compound & symmetry & case & method & remark & result & measured \\
\hline
BaZrIr & P4/nmm & (100) surface, 11.7 Å film & r²SCAN & - & work function 2.75 eV & - \\
Ta$_5$Ni & Cmmm & - & r²SCAN & - & volume 16.8 Å³/atom & - \\
(110)-oriented La$_4$Pd$_2$Sn$_5$ surface & C2/m & 4.3 Å thick film & HSE & - & density of states within about 0.2 eV of the Fermi level 0.612 states/eV per atom & - \\
rocksalt barium oxide & Fm$\bar{3}$m & Gd at the Ba position, 1 in every 16 substituted & PBEsol+SOC & doubtful & net spin moment of the cell 7.732 μB; largest spin moment on one atom 6.744 μB; largest orbital moment on one atom, in size 0.018 μB & - \\
Pd$_5$Sn$_2$ & Ibam & - & r²SCAN & - & formation energy -0.50 eV/atom & - \\
(11$\bar{2}$0)-oriented Ti$_4$CuGaN$_2$ surface & P$\bar{6}$m2 & 4.4 Å thick film & r²SCAN & - & work function 3.51 eV & - \\
SrPbTe$_2$ & P$\bar{3}$1m & - & GGA-PBEsol & - & shear modulus (Hill average) 18.49 GPa; Young's modulus (Hill average) 47.92 GPa; energy of mixing from SrTe and PbTe in the P63/mmc structure 2.177 meV/atom; Poisson's ratio (Hill average) 0.296; longitudinal speed of sound in a polycrystal 3.141 km/s; transverse speed of sound in a polycrystal 1.691 km/s & - \\
Mg$_4$La$_2$PtCu & Amm2 & - & r2SCAN+SOC & - & density of states within about 0.2 eV of the Fermi level 0.516 states/eV per atom & - \\
α-mercury sulfide & - & As at the Hg position, 8.33% As-doped & r2SCAN+rVV10 & - & lattice constant a 4.210 Å; lattice constant c 9.662 Å; mean distance from the doped site to its 2 nearest neighbours 2.226 Å; change in volume per atom 1.652 % & - \\
Al$_3$NP$_2$ & P6$_3$mc & neutral Al vacancy (next to 4 P), 48-atom simulation cell & GGA-PBEsol & - & calculated gap between filled and empty levels 0.000 eV & - \\
arsenic triselenide (As$_2$Se$_3$) & C2/m & Ti at the As position (3-fold site), 1 in every 12 substituted & BEEF-vdW & - & calculated widest gap near the Fermi level 0.804 eV; calculated gap between filled and empty levels 0.000 eV & undoped As2Se3 (P21/c): band gap 1.99 eV (single crystal, 10 K, electroabsorption) \\
Ba3Ge2Si2 & Immm & neutral Si vacancy, 35-atom cell & HSE & - & density of states within about 0.4 eV of the Fermi level 0.339 states/eV per atom & - \\
CuAl$_5$ & - & (110)-oriented film, slab thickness ca. 9 Å, Miller indices {111} in the underlying cubic lattice, In substitution at the outermost Al positions & GGA-PBEsol & - & work function 4.03 eV & - \\
La$_2$Pt$_3$IrSn$_4$ & C222 & - & r²SCAN & - & lattice constant a 6.457 Å; lattice constant b 6.482 Å; lattice constant c 10.76 Å & - \\
delafossite silver aluminate & R$\bar{3}$m & Cr at the Al position, 1 in every 16 substituted & GGA-PBEsol & - & net spin moment of the cell 3 μB; largest spin moment on one atom 2.470 μB & - \\
zinc metatitanate (ZnTiO$_3$) & P$\bar{1}$ & (001) face, 10.0 Å thick film & HSE & - & calculated band gap 4.87 eV & bulk ZnTiO3 (R-3): band gap 3.1 eV \\